formula & space group & system & theory & result & expt. \\
\hline
tetragonal SnCoTh & P4/nmm & - & r2SCAN meta-GGA & G 39 GPa; E 101 GPa & - \\
BaVO3 & I4/mmm & - & r2SCANh & calculated bandgap 0.5 eV & - \\
orthorhombic TiHfSiO6 & P21212 & - & HSE06 hybrid DFT & calculated bandgap 3.9 eV & - \\
Li2PtH6 & Fm-3m & reaction: emptying_H2 & the RPA on a reaction (on r2SCAN's orbitals) & average E_des for full H2 desorption at the RPA level 0.48 eV per molecule & - \\
tetragonal VTi3N4 & I4/mmm & - & r2SCAN meta-GGA & largest atomic magnetic moment 1.45 μ_B; saturation magnetisation μ_0M_s 0.00 T; Fermi-level spin polarization magnitude 0.00 %; ferromagnetic stabilization energy relative to the lowest competing magnetic order -96 meV per magnetic atom & - \\
triclinic molybdenum(II) oxide & P-1 & - & r2SCAN meta-GGA & ΔH_f -1.5 eV/atom & - \\
tetragonal thallium indium selenide & I4/mcm & - & r2SCAN+rVV10 & V/N 28 Å³ per atom & volume 27.77 Å³/atom (diffraction) \\
triclinic TiCu2O5 & P-1 & - & r2SCAN meta-GGA & calculated bandgap 0.0 eV & - \\
monoclinic copper zirconate & P21/c & - & r2SCAN meta-GGA & ΔH_f -2.5 eV/atom & - \\
IrTaNbO7 & R3m & - & r2SCAN+rVV10 & V/N 14 Å³ per atom & - \\
HfV2O5 & C2/c & - & r2SCAN+U & calculated minimum direct energy gap 1.09 eV & - \\
tetragonal VTi7Sr8N16 & P4mm & - & r2SCAN meta-GGA & V/N 14 Å³ per atom & - \\